Formula  Symmetry  Case  Functional  Remark  Result  measured
HfMo3N4  P-3m1, #164  -4.5% biaxial (0001) strain at constant perpendicular cell length  DFT (r2SCAN)  -  average DOS within approximately ±0.2 eV of the Fermi level 0.310 states/eV per atom; E_strained − E_unstrained 109.1 meV per atom; direction-averaged in-plane stress σip (positive for tension) -41.03 GPa  -
cubic strontium cobaltite  -  (001) in-plane biaxial strain of -3%  rSCAN  -  volume 10.7 Å3/atom  unstrained SrCoO3 (Pm-3m): volume 11.23 Å³/atom (diffraction)
CoPtFe  P3m1, #156  -  WC  -  magnetic moment 1.53 Bohr magnetons per atom  -
MnFeCoNi  P4mm, #99  -  PET-OMat-S (machine-learned potential)  -  ΔEf 0.01 eV per atom  -
InGaN2  P-4m2  -  revPBE+D3(BJ)  -  calculated lowest direct band-gap energy E_dir 0.318 eV  In0.5Ga0.5N (alloy, wurtzite, P63mc): band gap 1.75 eV (film, 295 K, optical absorption)
CsRbSCl6  P42/mmc  -  DFT (PBEsol)  -  volume 27.8 Å3/atom  -
Ga5AlN6  R3, #146  -  DFT (PBEsol)  without LO-TO splitting  maximum zone-center phonon frequency (no LO-TO splitting) 686 cm⁻¹  -
GdPtHgCd  F-43m  +2.4% uniaxial strain along [111]  SevenNet-l3i5 (machine-learned potential)  -  volume 22.3 Å3/atom  -
lithium thioantimonate  I-43m, #217  -  DFT (r2SCAN)  -  volume 20.0 Å3/atom  -
HfTaNbC3  P-3m1, #164  P-3m1 atomic arrangement with 0% mixed pairs  optB88-vdW  -  average DOS within approximately ±0.4 eV of the Fermi level 0.286 states/eV per atom  -
SbGaSeTe2  R3m, #160  -  DFT (LDA)  -  volume 26.8 Å3/atom  -
ordered W0.5Mo0.5S2  P-3m1, #164  -  HSE06@PBE  -  calculated lowest direct band-gap energy E_dir 2.201 eV  W0.5Mo0.5S2 (alloy, P63/mmc): smallest direct gap 1.92 eV (80 K, reflectance)
Sb2STe2  -  2D form, ε_biax = +0.75% in plane  LAK  doubtful  IP 6.10 eV  -
cubic barium stannate  Pm-3m, #221  +1% uniaxial strain parallel to [001]  rigid-ion Morse (force field)  -  volume 14.1 Å3/atom  unstrained BaSnO3 (Pm-3m): volume 13.87 Å³/atom (diffraction)
Sn3GeSi  R3m  -3% biaxial strain in the (0001) plane  PET-OMat-S (machine-learned potential)  -  E_strained − E_unstrained 18.29 meV per atom; direction-averaged in-plane stress σip (positive for tension) -3.299 GPa  -
GeSi5N8  Pm  -1% biaxial strain in the (010) plane  DFT (PBEsol)  -  calculated band gap Eg 3.90 eV  -
Ti3GeO8  Pm, #6  +2% uniaxial strain parallel to [010]  DFT (LDA)  -  calculated band gap Eg 2.57 eV  -
ordered Hf0.5Zr0.5N  C2, #5  -  SevenNet-l3i5 (machine-learned potential)  -  Voigt–Reuss–Hill shear modulus 122.4 GPa; Young's modulus (Voigt–Reuss–Hill average) 316.4 GPa; ν (Hill average) 0.292; longitudinal sound velocity vl (polycrystalline) 6.348 km s⁻¹; vt (polycrystal) 3.441 km s⁻¹; Debye characteristic temperature from elastic data 500.0 K  -
VTaO4  Cmmm, #65  -  DFT (LDA)  -  magnetic moment 0.31 Bohr magnetons per atom  -
tantalum pentoxide  Pmm2, #25  (001) in-plane biaxial strain of -3%  DFT (r2SCAN)  doubtful  E_strained − E_unstrained 28.29 meV per atom  -
SnGe2SiO8  P2/m, #10  -  DFT (PBEsol)  -  bulk modulus K 232 GPa  -
Sr3HfTiO7  I4mm, #107  -  DFT (PBE)  -  ΔEf -3.20 eV per atom  -
calcium metavanadate  C2/m, #12  external pressure of 3 GPa  DFT (LDA)  -  effective mass of electrons 1.51 m_e  -
tetragonal WSi2  I4/mmm  +1% uniaxial strain along [001]  DFT (PBE)  -  average DOS within approximately ±0.2 eV of the Fermi level 0.092 states/eV per atom  -